{"formula": "Be2(BO3)F", "sg": "R-3c, No. 167", "xc": "HSE06", "calculated smallest direct band-gap energy Eg,dir [eV]": 8.16}
{"formula": "Mn6Fe3Se10", "sg": "P2, No. 3", "xc": "r2SCAN", "E_f [eV atom⁻¹]": -0.68}
{"formula": "Fe3Al8", "sg": "C2/c", "xc": "r2SCAN", "volume per atom [Å³/atom]": 13.5}
{"formula": "Ti2MoIr3Ga3", "sg": "P63/mcm", "xc": "PBE", "shear modulus [GPa]": 43.6, "Young's modulus of elasticity [GPa]": 122}
{"formula": "CsAcCl4", "sg": "P4/mmm, No. 123", "xc": "PBE", "volume per atom [Å³/atom]": 35.2}
{"formula": "RbSn2Br5", "sg": "I4/mcm, No. 140", "xc": "HSEsol", "calculated smallest direct band-gap energy Eg,dir [eV]": 3.21, "bandgap calculated with spin–orbit coupling (SOC) [eV]": 2.89, "density [g/cc]": 4.69, "E_hull (compound itself excluded from the hull) [meV per atom]": -15, "experiment": "optical gap = 3.2 eV (powder, optical spectroscopy)"}
{"formula": "K5IO6", "sg": "C2/m", "xc": "the learned potential PET-MAD", "E(lowest other structure found) − E(crystal) from an ML potential at its own optimized geometries [meV per atom]": 0.0}
{"formula": "Tl2Pb2Te3", "sg": "Fdd2", "xc": "r2SCAN+rVV10", "volume per atom [Å³/atom]": 33.6}
{"formula": "CsMnCl3 (caesium manganese chloride)", "sg": "P63/mmc, No. 194", "xc": "r2SCAN+U", "frozen-geometry energy gain of ferromagnetic over antiparallel order [meV per magnetic atom]": -24.5, "change in E_AFM − EFM per 1% volume expansion [meV per magnetic atom]": 0.83, "relative volume excess of the ferromagnetic state over the antiparallel spin state [%]": 0.57, "ferromagnetic moment size normalised to that in the antiparallel configuration": 1.00, "absolute change in the FM–AFM energy difference for a 1% volume increase [meV per magnetic atom]": 0.83, "abs(ΔV/V) required for degeneracy of the parallel and antiparallel spin configurations [%]": 29.4}
{"formula": "LuIrBe", "sg": "P63/mmc, No. 194", "xc": "PBEsol, quasi-harmonic to first order", "average linear thermal expansion coefficient at 300 K (PBEsol) [ppm/K]": 8.6, "average linear thermal expansion coefficient from 300 to 1000 K calculated with PBEsol [ppm/K]": 9.3, "GGA-PBEsol mean Grüneisen coefficient at 300 K": 1.41, "PBEsol thermal pressure coefficient at 300 K [MPa/K]": 3.19}
{"formula": "NiNbSe3", "sg": "C2/m, No. 12", "xc": "r2SCAN+rVV10", "E_f [eV atom⁻¹]": -0.70}
{"formula": "Bi2O3 (bismuth sesquioxide)", "sg": "Pnma, No. 62", "xc": "r2SCAN", "E_f [eV atom⁻¹]": -1.17, "experiment": "Bi2O3 (P21/c): formation enthalpy = -573.9 kJ/mol, or -1.19 eV/atom"}
{"formula": "Be (beryllium)", "sg": "P63/mmc, No. 194", "case": "NSP calculation", "xc": "PBE", "E_f [eV atom⁻¹]": 0.03}
{"formula": "Sc3Zr6In", "sg": "P21/m, No. 11", "xc": "r2SCAN", "volume per atom [Å³/atom]": 23.4}
{"formula": "TiNbO4", "sg": "C2/m, No. 12", "xc": "r2SCAN+D4", "volume per atom [Å³/atom]": 11.0}
{"formula": "BiHgO2Cl", "sg": "P4/nmm, No. 129", "xc": "optB86b-vdW", "E_f [eV atom⁻¹]": -0.89}